PBE gives SnGe (space group Pmma) (+0.75% shear strain between [100] and [010]) (remark: without LO-TO splitting) an ω_max(Γ) of 219 cm-1.
GFN1-xTB (tight binding) gives In4PAs3 (space group Pmm2) (+1.2% biaxial strain in the (001) plane) (remark: without LO-TO splitting) an ω_max(Γ) of 324 cm-1.
PBEsol predicts that cubic LiMg2Pt (space group Fm-3m, no. 225) (+1% biaxial strain in the (001) plane, other dimensions held) (remark: without LO-TO splitting) has an ω_max(Γ) of 360 cm-1.
PBEsol predicts that B2 WMo (-4.5% uniaxial strain along [111]) (remark: without LO-TO splitting) has an ω_max(Γ) of 226 cm-1.
MACE-MPA-0 (machine-learned potential) predicts that monoclinic Cd2YNbO6 (space group Cc, no. 9) (remark: without LO-TO splitting) has an ω_max(Γ) of 714 cm-1.
PBE predicts that trigonal MgZn2SeTe2 (space group P3m1, no. 156) (remark: without LO-TO splitting) has an ω_max(Γ) of 298 cm-1.
PET-OMat-S (machine-learned potential) gives tetragonal HfNbC2 (space group P4/mmm, no. 123) (remark: without LO-TO splitting) an ω_max(Γ) of 599 cm-1.
PBEsol predicts that a 2D slab of BiSbTe3 (-0.5% biaxial strain in its plane) (remark: without LO-TO splitting) has an ω_max(Γ) of 173 cm-1.
MACE-MPA-0 (machine-learned potential) predicts that hexagonal TaMo2CrN4 (space group P-6m2, no. 187) (remark: without LO-TO splitting) has an ω_max(Γ) of 553 cm-1.
Experimentally, Ge3N4 (Fd-3m) has a highest zone-centre phonon of 856 cm⁻¹ (powder, Raman spectroscopy). PBEsol predicts that β-Ge3N4 (space group P63/m) (remark: without LO-TO splitting) has an ω_max(Γ) of 890 cm-1.
PET-OMAD-S (machine-learned potential) gives orthorhombic Ta2O5 (tantalum pentoxide) (space group Cmmm, no. 65) (remark: without LO-TO splitting) an ω_max(Γ) of 829 cm-1.
PBE+D3(BJ) predicts that cubic perovskite cesium lead iodide (remark: without LO-TO splitting) has an ω_max(Γ) of 73 cm-1.
MACE-MPA-0 (machine-learned potential) predicts that tetragonal HfZr3O8 (space group P-42m, no. 111) (remark: without LO-TO splitting) has an ω_max(Γ) of 684 cm-1.
PET-OMat-S (machine-learned potential) predicts that a sheet of WSe2 (remark: without LO-TO splitting) has an ω_max(Γ) of 300 cm-1.
MACE-MPA-0 (machine-learned potential) gives cubic VH (vanadium monohydride) (space group Fm-3m, no. 225) (on the lattice of NiH) (remark: without LO-TO splitting) an ω_max(Γ) of 1405 cm-1.
PBEsol predicts that tetragonal MgSnSTe (space group P4/mmm, no. 123) (remark: without LO-TO splitting) has an ω_max(Γ) of 212 cm-1.
PET-OMat-S (machine-learned potential) gives a sheet of WMoSe4 (+0.8% uniaxial strain along a shortest lattice vector) (remark: without LO-TO splitting) an ω_max(Γ) of 331 cm-1.
MACE-MPA-0+D3(BJ) (machine-learned potential) gives monoclinic InCu7O4 (space group C2/m, no. 12) (remark: without LO-TO splitting) an ω_max(Γ) of 643 cm-1.
PBEsol gives rhombohedral RuPt (space group R-3m, no. 166) (+0.5% biaxial strain in the (0001) plane) (remark: without LO-TO splitting) an ω_max(Γ) of 217 cm-1.
PBE+D3 gives cubic lithium bismuthide (remark: without LO-TO splitting) an ω_max(Γ) of 329 cm-1.
PBEsol predicts that RuIrCo2 (space group P4/mmm) (on the lattice of TaIrCo2) (remark: without LO-TO splitting) has an ω_max(Γ) of 189 cm-1.
PBE predicts that trigonal B2NP (space group P3m1, no. 156) (remark: without LO-TO splitting) has an ω_max(Γ) of 955 cm-1.
In experiments on unstrained SiC (3C (zinc blende), F-43m), the highest zone-centre phonon is 797.5 cm⁻¹ (292 K, FTIR reflectance). MACE-MPA-0 (machine-learned potential) predicts that β-silicon carbide (-1% uniaxial strain along [001]) (remark: without LO-TO splitting) has an ω_max(Γ) of 748 cm-1.
LDA predicts that rhombohedral Mg4SiGe (space group R-3m, no. 166) (+1.6% biaxial strain in the (0001) plane) (remark: doubtful; without LO-TO splitting) has an ω_max(Γ) of 293 cm-1.